Calculated properties

| Compound | Symmetry | Case | Method | Remark | Work function [eV] | observed |
|---|---|---|---|---|---|---|
| B20 NiSi | P213 | (001) surface, 8.9 Å film | DFT-r2SCAN | - | 4.80 | NiSi (Pnma): work function 4.82 eV |
| calcium | - | (110)-cut slab, ~10 Å thick | DFT-r2SCAN | - | 2.89 | - |
| tantalum tetratelluride | - | (110)-cut slab, thickness ~9 Å, S replacing the outermost Te atoms | MS2 | - | 4.26 | - |
| HfSTe | - | nanosheet | RPBE | doubtful | 4.51 | - |
| (100) HfTiGe2Si2 surface | C2 | 6.6 Å thin film | DFT-r2SCAN | - | 4.20 | - |
| (100) NbAsP surface | C2/m | 16.1 Å thin film | DFT-PBE | - | 4.66 | - |
| V2CSi | R-3m | (11-20) surface, 8.6 Å film | DFT-PBEsol | - | 4.10 | - |
| (11-20) Hf4N3 surface | R3m | 6.4 Å thin film | DFT-r2SCAN | - | 3.58 | - |
| (100) IrPtGeSi surface | Pmn2_1 | 3.6 Å thin film | vdW-DF2 | - | 4.86 | - |
| (010) TaW2 surface | Fmmm | 11.5 Å thin film | DFT-PBE | - | 4.76 | - |
| ZrWS4 | - | nanosheet | DFT-r2SCAN | - | 5.46 | - |
| Zn2PBr | R3m | nanosheet, thickness of 4 layers | PBE+D3(BJ) | doubtful | 4.12 | - |
| (100) ZrNiGe2 surface | Pmn2_1 | 5.9 Å thin film | vdW-DF-cx | - | 4.03 | - |
| (110) PdNiAg2 surface | Pmmm | 9.1 Å thin film | DFT-PBE | - | 4.74 | - |
| (001) manganese molybdate surface | P2/c | 9.5 Å thin film | DFT (LDA) | not the ground state | 5.22 | - |
| (100) La3Sc surface | Imm2 | 7.2 Å thin film | AM05 | - | 1.89 | - |
| In2Sn | - | (001)-cut slab, t_film ≈ 7 Å, surface ∥ parent {110}_tet, Cd replacing the outermost In | DFT-PBEsol | - | 4.24 | - |
| (110) RuRhAgAl surface | F-43m | 4.4 Å thin film | DFT-r2SCAN | - | 4.71 | - |
| (001) strontium disilicide surface | P4_332 | 6.5 Å thin film | HSE06+D3(BJ)-ATM | - | 3.53 | - |
| Fe3Co2 | - | (0001)-cut slab, thickness ≈ 8 Å, indexed as {111} in the underlying cubic cell, Mn substituted for the outermost Co | DFT-r2SCAN | - | 3.54 | - |
| (110) AgSe surface | F-43m | 12.4 Å thin film | DFT-PBE | - | 5.81 | - |
| Fe2SSe | P4mm | sheet, 2 layers | DFT (LDA) | doubtful | 5.06 | - |
| (010) Th2SiGe surface | Pmc2_1 | 11.7 Å thin film | DFT-PBEsol | - | 3.45 | - |
| (001) B27-titanium monoboride surface | - | 6.7 Å thin film | DFT (LDA) | - | 3.90 | - |
| TaWMoS6 | Cm | nanosheet, 1L nanosheet | DFT (LDA) | - | 6.03 | - |
| (11-20) cadmium tin arsenide surface | R-3m | 6.0 Å thin film | optB88-vdW | - | 4.62 | - |
| CaFe2PAs | I4mm | (100) surface, 5.7 Å film | DFT-PBE | doubtful | 3.69 | - |
| (101) RuNiSi4 surface | P4/mmm | 6.4 Å thin film | DFT-PBE | - | 5.02 | - |
| (0001) hexagonal close-packed nickel surface | - | 16.1 Å thin film | DFT-PBEsol | - | 5.23 | Ni (A1 (fcc), Fm-3m): work function 5.01 eV (photoelectric emission) |
| (110) CaAu2Cd surface | Fm-3m | 7.3 Å thin film | AM05 | - | 3.13 | - |
| (11-20) PtCoOSe surface | R3m | 9.4 Å thin film | revPBE | - | 4.60 | - |
| (110) body-centered cubic molybdenum surface | - | 11.2 Å thin film | DFT-PBE | - | 4.49 | work function 4.95 eV ((110) face) |